Formula  Symmetry  System  Method  Remark  Result  lab value
HfTe  P4/nmm  free-standing 2D crystal, 3L  r2SCAN+D3(BJ)  -  cleaving energy 0.64 J/m²  -
Co3U2Si  P6_3/mmc  substitutional nickel on the cobalt site (NiCo), x_Ni = 16.7%  BEEF-vdW  doubtful  total spin moment per cell 4.692 Bohr magnetons; maximum site-projected spin moment 1.392 Bohr magnetons  -
ordered PbSe0.5Te0.5(110)  P4/nmm  9.4 Å thick film  HSE06  -  calculated band gap Eg 1.13 eV  bulk PbSe0.5Te0.5 (alloy, Fm-3m): band gap 0.3 eV (300 K, optical gap)
RhNb4Ta3  -  (110)-oriented film, approximately 9 Å thick, with Mo on the outermost Nb sites  r²SCAN  -  vacuum work function 4.65 eV  -
1T-PtS2  P-3m1  Sc substituting for Pt, 1 in 9  r2SCAN+rVV10  -  substitution energy -2.82 eV  -
Nb3HfCN2  Imm2  -  N12  -  electronic density of states near the Fermi level (within about 0.2 eV) 0.453 states/eV per atom  -
cadmium difluoride  P4_2/mnm  substitutional indium on the cadmium site (InCd), 1/8 substitution  HSE06  doubtful: it includes the strain energy of another functional's geometry  substitution energy 0.46 eV  -
ordered Pt2Al1.5In1.5  Cm  -  r²SCAN  -  calculated band gap Eg 0.00 eV  -
RhNi4Al5  P4/mmm  (110) surface, 6.1 Å film  r2SCAN+rVV10  -  electronic density of states near the Fermi level (within about 0.2 eV) 0.485 states/eV per atom  -
In7GaAs7Sb  Cm  neutral In-on-As antisite (site 5 of 5), 32-atom cell, from the pure elements  r²SCAN  doubtful  formation energy E_f 2.19 eV  -
Pt2Rh3Ir2  C2/m  -  LDA  -  volume per atom 13.8 Å^3/atom  -
CdBeSSe  P3m1  -  PBEsol  -  E_f -0.60 eV/atom  -
Y2CrFe  R3m  Mn substituting for Cr, 1 in 7  r²SCAN  -  unit-cell edge length a 3.724 Å; unit-cell edge length c 22.49 Å; mean distance between the dopant and its 3 nearest neighbours 2.142 Å; volumetric strain based on volume per atom -0.314 %  -
scandium oxide chloride  Pmmn  free-standing 2D crystal, 1-layer  HSE06+D3  -  E_vac − E_VBM 9.33 eV  -
In2AlGa3P4As2  C2  -  PET-OMAD-S (machine-learned potential)  -  volume per atom 22.7 Å^3/atom  -
Ti2PtAl3  P63/mmc  -  HSE06  doubtful: it includes the strain energy of another functional's geometry  E_f -0.80 eV/atom  -
Ba3AlSn2O9  P-3m1  neutral O vacancy (next to 2 Sn), 30-atom cell  HSE06  -  electronic density of states near the Fermi level (within about 0.4 eV) 0.000 states/eV per atom  -
In2Al3P4Sb  R3m  -  HSE06  -  calculated direct band gap 1.268 eV  -
LaCO(010)  C2/m  5.9 Å thick film  optB88-vdW  -  surface energy 1.10 J/m²  -
uranium monosilicide(010)  Pnma  3.5 Å thick film  PBEsol+SOC  -  surface energy 1.45 J/m²  -
PdNbHf(100)  P4/nmm  5.1 Å thick film  LDA  -  calculated band gap Eg 0.00 eV  -
monoclinic zinc tungsten oxide  -  substitutional sodium on the tungsten site (NaW), 1/4 substitution  r²SCAN  doubtful  calculated largest Eg near the Fermi energy 1.710 eV  -
GaPt2Mg4Si(11-20)  P-6m2  10.8 Å thick film  r²SCAN  -  vacuum work function 4.29 eV  -
Co5V2Ta(100)  I4/mmm  9.0 Å thick film  BEEF-vdW  -  vacuum work function 4.67 eV  -
γ-indium(II) selenide  -  -  LDA  -  calculated energy gap between occupied and unoccupied states 0.189 eV  -
Pt5Rh3  C2  neutral vacancy on the platinum sublattice (VPt) (next to 6 Pt and 6 Rh), 32-atom supercell, Pt-rich conditions  AM05  doubtful: it includes the strain energy of another functional's geometry  formation energy E_f 1.69 eV  -
GaPtSc  P31m  -  r²SCAN  -  unit-cell edge length a 7.197 Å; unit-cell edge length c 3.464 Å  -
Sn3CuAg11Sb  Pmm2  neutral interstitial silver (Ag_i), supercell size: 32 atoms, reference: pure elements  LDA  doubtful: it includes the strain energy of another functional's geometry  formation energy E_f 0.79 eV  -
Rh4Ir5(001)  I4/mmm  3.8 Å thick film  r²SCAN  -  electronic density of states near the Fermi level (within about 0.2 eV) 1.717 states/eV per atom  -
AgAl  C2/m  (100) surface, 8.2 Å film  vdW-DF-C09  doubtful: it includes the strain energy of another functional's geometry  surface energy 1.42 J/m²  -
Pd2LaSbP(100)  P4/nmm  8.9 Å thick film  r2SCAN+SOC  -  electronic density of states near the Fermi level (within about 0.2 eV) 0.489 states/eV per atom  -
Sn2Nb(101)  I4/mcm  4.3 Å thick film  PBEsol+DMFT  -  highest long-lived on-site d-electron moment in the paramagnetic (PM) phase 0.171 Bohr magnetons; max. d-shell μ_inst 1.770 Bohr magnetons; quasiparticle mass renormalization 1.106  -